Simulation summary

PBE gives trigonal WNb2C3 (space group P-3m1) (at p = 7.5 GPa) a length of lattice vector a of 3.122 Å, a cell parameter along the c axis of 7.638 Å, a crystal density of 10.45 g/cm3, a mean nearest-neighbour distance of 2.196 Å, a minimum distance from Nb to its nearest neighbors of 2.213 Å and a maximum first-shell Nb–neighbour separation r_max of 2.228 Å.
rev-vdW-DF2 gives orthorhombic AlBN2 (space group Cmm2) a length of lattice vector a of 2.783 Å, a b of 6.779 Å, a cell parameter along the c axis of 4.977 Å, a crystal density of 2.328 g/cm3 and a mean nearest-neighbour distance of 1.539 Å.
revPBE predicts that tetragonal MgVPCl (space group P4/mmm) (remark: doubtful) has a density of states within about 0.4 eV of the Fermi energy of 0.640 states/eV per atom.
LDA gives zinc-blende AlP (space group F-43m) (+1.2% biaxial strain in the (110) plane) a lowest zone-center optical phonon frequency (negative if imaginary) of 427.7 1/cm.
PBE+D3(BJ) predicts that rhombohedral Ge3SiO8 (space group R-3) ([1-100] axis strained uniaxially by -0.8%) has an electron band mass of 0.21 mₑ.
SevenNet-0 (machine-learned potential) predicts that rhombohedral SnSiC2 (space group R3m) has a GH of 89.85 GPa, a Hill-averaged Young's modulus of 232.2 GPa, a c11 of 334.3 GPa, a c12 of 136.1 GPa, a c13 of 97.00 GPa and a c33 of 347.2 GPa.
PBE predicts that YMn2O4 (space group C2/c) (+1% biaxial strain in the (001) plane) (remark: not the ground state) has a total magnetic moment per atom of 1.3 μB/atom.
r2SCAN predicts that Al4P3N (space group P-43m) has a bulk modulus B of 109 GPa.
PBEsol gives trigonal In4YAs3N8 (space group P3m1) (at the lattice parameters of In4YSc3N8) a mean nearest-neighbour distance of 2.084 Å and an avg. NN distance at the As site (4 neighbors) of 2.067 Å.
PBE gives trigonal Pb3Si2C3 (space group P3m1) a density of states within about 0.2 eV of the Fermi energy of 0.196 states/eV per atom.
LDA predicts that monoclinic VPtTe4 (space group P2/m) has a density of states within about 0.2 eV of the Fermi energy of 0.658 states/eV per atom, a spin polarization near the Fermi level of 47.53 % and a largest on-site spin moment of 1.417 μ_B.
Measurements on unstrained AgAlO2 (Pna21) find a band gap of 2.95 eV (powder). HSE06@PBE predicts that AgAlO2 (space group Pna21) (-2.4% biaxial strain in the (010) plane) has a computed band gap of 2.3 eV.